Cu2HgGeS4 in P1, No. 1 / MACE-MPA-0 (machine-learned potential) / Hill shear modulus: 14.70 GPa / Young's modulus (Voigt–Reuss–Hill average): 39.45 GPa / maximum phonon frequency at Γ (simulation cell): 332.2 cm-1 / energy relative to the ordered I-42m structure: 77.60 meV atom⁻¹ / Poisson's ratio νH in the Hill approximation: 0.342 / polycrystalline longitudinal sound velocity: 3.407 km/s
NbSe2 in I41/a / MACE-MPA-0 (machine-learned potential) (remark: doubtful) / mean atomic volume: 23.8 Å³/atom [measured: NbSe2 (P-6m2): volume = 22.24 Å³/atom (diffraction)]
Sn2ZrSe5Te in P3m1 / rMS-RPBEl / N(E) within ~0.2 eV of EF: 0.151 states/eV per atom
SrPb2SnTe3S in Pm / DFT (r2SCAN) / directional harmonic mean hole mass ⟨1/mh*⟩⁻¹: 0.152 m_e
CHF3 in P6_3, No. 173, pressure: 8 GPa / r2SCAN+D3(BJ) (remark: doubtful) / directional harmonic mean hole mass ⟨1/mh*⟩⁻¹: 8.365 m_e
Cd2Hg4S3Se3 in Cm, No. 8, (100) plane strained biaxially by -2.4%, remaining dimensions unchanged / WC / computed band gap: 0.00 eV
KScIn2Br6 in R3 / DFT (PBEsol) / unit cell dimension a: 7.848 angstrom / lattice constant c: 19.43 angstrom / mass density: 3.812 g/cc / average nearest-neighbor distance: 2.801 angstrom / minimum first-shell distance around Sc: 2.624 angstrom / d_max from Sc to its first coordination shell: 2.663 angstrom
BaCuAs in I41md / hybrid DFT (HSE06) (remark: doubtful) / computed band gap: 0.77 eV